Calculated properties

PBEsol predicts that Au₈Ag₃ (space group C2/m, no. 12) (-3% (001) biaxial strain) has a computed band gap of 0.0 eV.

Experimentally, unstrained MoP (P-6m2) has a band gap of 0 eV (a metal, no gap). LDA predicts that hexagonal molybdenum phosphide (sheared by +1.2% between the [112̄0] and [0001] axes) has a computed band gap of 0.0 eV.

HSE06+D3(BJ) gives HfTaSnTe₆ (space group P3m1, no. 156) (under uniaxial strain of +3% in the [112̄0] direction) a computed band gap of 0.0 eV.

HSE06 gives Ca₃HfTiO₇ (space group I4mm, no. 107) a computed band gap of 3.3 eV.

PBEsol+D3(BJ) predicts that LiGe2P3 (space group Cm) has a computed band gap of 0.0 eV.

DD-r2SCANH predicts that C3H6N6O5 (space group P21/c) (at 3 GPa) has a computed band gap of 4.5 eV.

Experimentally, unstrained CuAlTe2 (I-42d) has a band gap of 2.18 eV (single crystal, 80 K, absorption edge from transmission and reflection). TASK gives chalcopyrite copper aluminum ditelluride (under uniaxial strain of -2.25% in the [001] direction) a computed band gap of 2.2 eV.

Measurements on SnO2 (P42/mnm) find a band gap of 3.6 eV (n-type). SCAN+rVV10 gives tin dioxide (SnO₂) (space group I4/m, no. 87) (sheared by +3.38% between the [100] and [001] axes) a computed band gap of 2.4 eV.